Calculated properties

Within OFR2, Cd6S5Se [P3m1] is found to have a volume of 25.5 Å³ per atom.

K2SeI4 [I4/mmm] was studied in r2SCAN meta-GGA, where its volume equals 43.7 Å³ per atom.

InIr2Zr [Pmmm] was studied in HISS, where its volume equals 16.9 Å³ per atom.

Within HSE06 hybrid DFT, ZnCu3O4 [P-43m] is found to have a volume of 11.5 Å³ per atom.

ZrAgZn2 [F-43m] was studied in MS2, where its volume equals 16.6 Å³ per atom.

Within r²SCAN+SOC, W2HfSi2C5 [R3m] is found to have a volume of 12.4 Å³ per atom.

AlGa3N2AsSb [Pmm2] was studied in r2SCAN meta-GGA, where its volume equals 17.3 Å³ per atom.

Within HSE06 hybrid DFT, AlCu2 [P21/m] is found to have a volume of 12.8 Å³ per atom.

Within rMS-RPBEl, SnGe3O4 [R3] is found to have a volume of 16.2 Å³ per atom.

GaAl2P3 [R3] was studied in PET-OMat-S (machine-learned potential), where its volume equals 20.9 Å³ per atom.

Within DFT-LDA, Mo2TiSe6 [P3m1] (biaxial ε∥ = -0.5%, (0001) plane) is found to have a volume of 19.6 Å³ per atom.

Cd8Al [I4/mmm] was studied in r²SCAN+rVV10, where its volume equals 20.7 Å³ per atom.

Within HSE06 hybrid DFT, Au3Ag2 [C2/m] is found to have a volume of 17.6 Å³ per atom.

SnAg2GeBr6 [R3] (-3% axial strain in the [0001] direction) was studied in HSE06 hybrid DFT, where its volume equals 33.1 Å³ per atom.

Within r2SCAN meta-GGA, VZr2HfN2 [Amm2] is found to have a volume of 14.5 Å³ per atom.

As measured, TiAl2 (Cmmm) has a volume of 16.09 Å³/atom (diffraction). Within PET-OMat-S (machine-learned potential), TiAl2 [P63/mmc] is found to have a volume of 16.1 Å³ per atom.

Within MS1, Li3F2Cl [P-3m1] is found to have a volume of 10.9 Å³ per atom.

Within mBEEF, CsKTe [F-43m] is found to have a volume of 54.2 Å³ per atom.

Within r²SCAN+rVV10, Sn2Te3 [R-3m] is found to have a volume of 31.7 Å³ per atom.

InYCO [P63mc] was studied in MS-B86bl, where its volume equals 15.9 Å³ per atom.

Ga3InAs4 [Pmm2] was studied in DFT (PBEsol), where its volume equals 23.9 Å³ per atom.

Experimentally, unstrained CdIn2O4 (Fd-3m) has a volume of 13.75 Å³/atom (diffraction). Within DFT (PBEsol), spinel cadmium indate [Fd-3m] (biaxial ε∥ = +2%, (110) plane) is found to have a volume of 14.2 Å³ per atom.

AuSb [Cmcm] was studied in SOGGA (remark: doubtful: it relaxed to a cell whose proportions differ from the given one's by over 8%), where its volume equals 23.0 Å³ per atom.

Within DFT (PBEsol), Mg4STe3 [R3m] is found to have a volume of 30.4 Å³ per atom.